When O8Ru3Ti in P2/m (-1% isotropic strain within the (001) plane) is calculated with PBEsol, the unit-cell parameter a is 4.480 angstrom, the b is 3.021 angstrom, the c lattice constant is 9.126 angstrom, the ρ is 6.441 g/cm³, the nearest-neighbor distance averaged over all atoms is 1.939 angstrom and the shortest O nearest-neighbour distance is 1.915 angstrom.
When CNNbTa in Cm (Cm-type order, 75% pairs of dissimilar atoms) is calculated with PBE, the unit-cell parameter a is 7.741 angstrom, the b is 3.007 angstrom, the c lattice constant is 5.203 angstrom, the ρ is 11.07 g/cm³ and the nearest-neighbor distance averaged over all atoms is 2.232 angstrom.
When PdNiSi2 in Pmm2 (-1.5% uniaxial strain along [001]) is calculated with PBEsol, the unit-cell parameter a is 3.186 angstrom, the b is 3.308 angstrom, the c lattice constant is 14.39 angstrom, the ρ is 7.267 g/cm³, the nearest-neighbor distance averaged over all atoms is 2.317 angstrom and the shortest Pd nearest-neighbour distance is 2.372 angstrom.
We ran PBE on ordered Hg0.5Zn0.5Te in R3m (+1.2% isotropic strain within the (11-20) plane) and found that its unit-cell parameter a is 4.567 angstrom, its c lattice constant is 22.55 angstrom, its ρ is 6.445 g/cm³, its nearest-neighbor distance averaged over all atoms is 2.745 angstrom, its shortest Hg nearest-neighbour distance is 2.851 angstrom and its maximum distance from Hg to its first-shell neighbors is 2.873 angstrom.
We ran PBE on gamma′-AlCu3 (+1% isotropic strain within the (010) plane) and found that its unit-cell parameter a is 4.283 angstrom, its b is 5.164 angstrom, its c lattice constant is 4.589 angstrom, its ρ is 7.122 g/cm³, its nearest-neighbor distance averaged over all atoms is 2.578 angstrom and its shortest Al nearest-neighbour distance is 2.582 angstrom.
When ordered WS0.5Se0.5Te in P3m1 (+3% isotropic strain within the (0001) plane) is calculated with r²SCAN+D3(BJ), the unit-cell parameter a is 3.480 angstrom, the c lattice constant is 13.30 angstrom, the ρ is 8.739 g/cm³, the nearest-neighbor distance averaged over all atoms is 2.583 angstrom, the shortest Te nearest-neighbour distance is 2.718 angstrom and the maximum distance from Te to its first-shell neighbors is 2.726 angstrom.
We ran PBEsol on NbO6TaTi in C2/m and found that its unit-cell parameter a is 8.924 angstrom, its b is 6.877 angstrom, its c lattice constant is 7.285 angstrom, its ρ is 6.829 g/cm³, its nearest-neighbor distance averaged over all atoms is 1.966 angstrom and its conventional unit cell angle β is 114.7 deg.
When Mg2TiGeO6 in R3 (+1% biaxial strain in the (0001) plane) is calculated with PBE, the unit-cell parameter a is 5.113 angstrom, the c lattice constant is 13.84 angstrom, the ρ is 4.215 g/cm³, the nearest-neighbor distance averaged over all atoms is 1.927 angstrom, the shortest Mg nearest-neighbour distance is 2.067 angstrom and the maximum distance from Mg to its first-shell neighbors is 2.206 angstrom.
We ran LDA on ordered Zr0.5Ti0.5Ge0.5Si1.5 in C2 and found that its unit-cell parameter a is 4.940 angstrom, its b is 8.439 angstrom, its c lattice constant is 5.009 angstrom, its ρ is 5.407 g/cm³, its nearest-neighbor distance averaged over all atoms is 2.590 angstrom and its conventional unit cell angle β is 119.5 deg.
We ran r2SCAN on Ag3Sb in Pmm2 and found that its unit-cell parameter a is 3.284 angstrom, its b is 4.693 angstrom, its c lattice constant is 5.119 angstrom, its ρ is 9.374 g/cm³, its nearest-neighbor distance averaged over all atoms is 2.920 angstrom and its shortest Ag nearest-neighbour distance is 2.898 angstrom. Measurements on it find a = 2.979, b = 4.813, c = 5.215 Å (diffraction, on the paper's own axes) and a density of 9.74 g/cm³ (dyscrasite).
We ran LDA on KTiSSe in Pmm2 and found that its unit-cell parameter a is 3.898 angstrom, its b is 4.044 angstrom, its c lattice constant is 7.164 angstrom, its ρ is 2.911 g/cm³ and its nearest-neighbor distance averaged over all atoms is 2.505 angstrom.
When Ti2MoFe in P2/m is calculated with PBE, the unit-cell parameter a is 2.766 angstrom, the b is 4.139 angstrom, the c lattice constant is 5.138 angstrom, the ρ is 7.059 g/cm³, the nearest-neighbor distance averaged over all atoms is 2.568 angstrom and the conventional unit cell angle β is 98.12 deg.
When LiCrTiO4 in Imma (+0.8% biaxial strain in the (010) plane) is calculated with PBEsol, the unit-cell parameter a is 5.828 angstrom, the b is 5.878 angstrom, the c lattice constant is 8.287 angstrom, the ρ is 3.996 g/cm³, the nearest-neighbor distance averaged over all atoms is 1.963 angstrom and the shortest Cr nearest-neighbour distance is 1.977 angstrom.
When TaVCSi in R3m is calculated with PBE, the unit-cell parameter a is 3.040 angstrom, the c lattice constant is 19.49 angstrom, the ρ is 8.683 g/cm³, the nearest-neighbor distance averaged over all atoms is 2.230 angstrom, the shortest Si nearest-neighbour distance is 2.682 angstrom and the maximum distance from Si to its first-shell neighbors is 3.040 angstrom.
When CoFeLi2O4 in C2/m is calculated with PBEsol, the unit-cell parameter a is 9.646 angstrom, the b is 2.862 angstrom, the c lattice constant is 4.932 angstrom, the ρ is 4.767 g/cm³, the nearest-neighbor distance averaged over all atoms is 1.958 angstrom and the conventional unit cell angle β is 99.67 deg.
We ran r2SCAN on HfNb3O8 in Pmmm and found that its unit-cell parameter a is 3.020 angstrom, its b is 6.865 angstrom, its c lattice constant is 6.941 angstrom, its ρ is 6.752 g/cm³, its nearest-neighbor distance averaged over all atoms is 2.031 angstrom and its shortest Hf nearest-neighbour distance is 2.054 angstrom.